{"compound": "α-Al2S3", "space_group": "P61", "system": "no spin", "method": "DFT-HSE06", "mean atomic volume [Å^3/atom]": 22.1}
{"compound": "orthorhombic Sc4InSe6", "space_group": "Cmcm", "method": "DFT-r2SCAN", "mean atomic volume [Å^3/atom]": 23.5}
{"compound": "CaMgBi", "space_group": "I4/mmm", "method": "r²SCAN+rVV10", "mean atomic volume [Å^3/atom]": 27.9}
{"compound": "KNaAl2Si2Te2Se6", "space_group": "P1", "method": "r²SCAN+rVV10", "mean atomic volume [Å^3/atom]": 29.1}
{"compound": "monoclinic ScZr3N5", "space_group": "Cm", "method": "DFT-r2SCAN", "mean atomic volume [Å^3/atom]": 13.1}
{"compound": "tetragonal ordered Ni4Ga0.5Al0.5", "space_group": "P4/mmm", "method": "DFT-r2SCAN", "mean atomic volume [Å^3/atom]": 10.9}
{"compound": "K3Ba2La3Pt4Zn4C12", "space_group": "P3m1", "method": "r²SCAN+rVV10", "mean atomic volume [Å^3/atom]": 20.5}
{"compound": "monoclinic NbSe2", "space_group": "Pm", "measured": "NbSe2 (P-6m2): volume = 22.24 Å³/atom (diffraction)", "method": "r²SCAN+rVV10", "mean atomic volume [Å^3/atom]": 27.1}
{"compound": "Hf3S", "space_group": "Cmcm", "method": "DFT-r2SCAN", "mean atomic volume [Å^3/atom]": 18.7}
{"compound": "tetragonal ordered Ni3Ge0.5Si0.5", "space_group": "P4/mmm", "method": "DFT-r2SCAN", "mean atomic volume [Å^3/atom]": 10.7}
{"compound": "Al4SnSb2Te", "space_group": "P-42m", "method": "DFT-r2SCAN", "mean atomic volume [Å^3/atom]": 29.9}
{"compound": "W8Sb16O47Se", "space_group": "P1", "method": "r²SCANh", "mean atomic volume [Å^3/atom]": 14.6}
{"compound": "trigonal Pt6Cu2Be", "space_group": "P-31m", "method": "DFT-r2SCAN", "mean atomic volume [Å^3/atom]": 13.9}
{"compound": "trigonal Si4O7Te", "space_group": "P-3", "method": "DFT-r2SCAN", "mean atomic volume [Å^3/atom]": 20.4}
{"compound": "Ba3ZnO4", "space_group": "I-43d", "method": "DFT-r2SCAN", "mean atomic volume [Å^3/atom]": 19.8}
{"compound": "tetragonal UBC", "space_group": "I41/amd", "method": "DFT-r2SCAN", "mean atomic volume [Å^3/atom]": 12.2}